Simulation summary

Formula & Space group & System & lab value & Functional & Remark & Result \\
\hline
wurtzite InN & P63mc & - & band gap 0.7 eV (photoluminescence) & r2SCAN & doubtful: so small a gap may close between the k-points & calculated band gap 0.10 eV \\
Al6NP5 & C222 & - & - & GFN1-xTB (tight binding) & without LO-TO splitting & highest zone-center phonon frequency 425 cm-1 \\
ScInN$_2$ & Cm, monoclinic & -0.75% uniaxial strain along [010] & - & BLYP & - & energy relative to the unstrained cell 0.574 meV/atom; uniaxial stress, positive in tension -2.079 GPa \\
NaLaZr$_2$O$_6$ & Pmma, orthorhombic & - & - & HSE06@PBE & - & calculated band gap 5.58 eV \\
In$_6$WO$_{12}$ & R$\bar{3}$, rhombohedral & - & - & PBE & - & calculated smallest direct gap 2.198 eV \\
TiPtCuAl$_3$ & Amm2, orthorhombic & at 1.5 GPa & - & r2SCAN & - & volume 14.3 Å³/atom \\
Pb$_5$C$_4$Ge & R3m, rhombohedral & - & - & PET-MAD-S 1.6 (machine-learned potential) & - & volume 21.2 Å³/atom \\
L12 FePt$_3$ & - & - & Fe0.25Pt0.75 (alloy, Fm-3m): saturation moment per atom 0.94 μB (4.2 K, magnetization) & PBE & not the ground state & net magnetic moment 1.04 μB/atom \\
AgCuSn & P3m1 & on the lattice of AgCuAl & - & PBE & doubtful & mean Fermi velocity 10.55 10⁵ m/s \\
Al$_3$Cu$_5$ & P2/m, monoclinic & on the lattice of Ni3Cu5 & - & PBE & - & density of states within about 0.2 eV of the Fermi level 0.212 states/eV per atom \\
HZO & Pc, monoclinic & -2% uniaxial strain along [010] & - & PBE & - & lattice constant a 5.135 Å; lattice constant b 4.974 Å; lattice constant c 5.333 Å; density 8.136 g/cm³; mean distance to the nearest neighbour 2.064 Å; shortest distance from Zr to its first shell of neighbours 2.021 Å \\
Fe₂AsBr & R3̄m, #166 & - & - & PET-OMat-S (machine-learned potential) & - & volume 18.1 Å³/atom \\